Computed values

BaCaHf2O6 (space group Fm-3m); GGA-PBE; energy of formation: -3.25 eV/atom
CdSe (space group P-6m2, #187); PBE+D3(BJ); volume: 23.4 Å³/atom; vs measured: CdSe (P63mc): volume 28.05 Å³/atom (diffraction)
TaS2 (space group R-3m, #166); DFT-LDA; volume: 18.5 Å³/atom; vs measured: TaS2 (Fmm2): volume 35.06 Å³/atom (diffraction)
α-LiAlO2 (space group R-3m, #166), biaxially strained by +0.5% in the (0001) plane; WC; lowest optical phonon at the zone centre (negative if imaginary): 257.6 cm⁻¹
LaBiTi2O6 (space group P4/mmm, #123), keeping the LaBiAl2O6 lattice; rSCAN; computed band gap: 0.00 eV
Cu6SeS5 (space group P3m1), +3% shear strain between [0001] and [1-100]; GGA-PBEsol; density of states within about 0.4 eV of the Fermi level: 0.308 states/eV per atom; energy relative to the unstrained cell: 0.535 meV/atom; shear stress: 0.397 GPa
Ir2Ni6GeSi7 (space group Pm), -0.5% biaxial strain in the (001) plane; GGA-PBEsol; volume: 12.6 Å³/atom
ScCu2PS2 (space group I4/mmm, #139); MACE-MPA-0 (machine-learned potential); lowest optical phonon at the zone centre (negative if imaginary): 17.05 cm⁻¹